Calculated properties

With MACE-MPA-0 (machine-learned potential), we obtain for orthorhombic PtAl5Th2 [Amm2, No. 38] a mean atomic volume of 20.9 Å³/atom.

Calculations on TaNbS2Se2 [Cm] with rev-vdW-DF2 yield a mean atomic volume of 21.0 Å³/atom.

With MACE-MPA-0 (machine-learned potential), we obtain for B1 LiCl a mean atomic volume of 17.4 Å³/atom. Experimentally, LiCl (Fm-3m) has a volume of 17.00 Å³/atom (diffraction).

With PBEsol, we obtain for trigonal TiTlCsF6 [P3m1, No. 156] a mean atomic volume of 18.0 Å³/atom.

Calculations on monoclinic Al2Ga6AsP5Sb2 [Pm, No. 6] with PET-OMAD-S (machine-learned potential) yield a mean atomic volume of 22.4 Å³/atom.

With PET-OMat-S (machine-learned potential), we obtain for tetragonal Ni4TiAs2 [P42/mnm, No. 136] a mean atomic volume of 12.9 Å³/atom.

With PET-MAD-S 1.6 (machine-learned potential), we obtain for CaF2-type Al2Pt a mean atomic volume of 17.2 Å³/atom. Measurements on it find a volume of 17.20 Å³/atom (diffraction).

Calculations on monoclinic ZnMgHg6S6Se2 [Cm, No. 8] with PBEsol yield a mean atomic volume of 25.1 Å³/atom.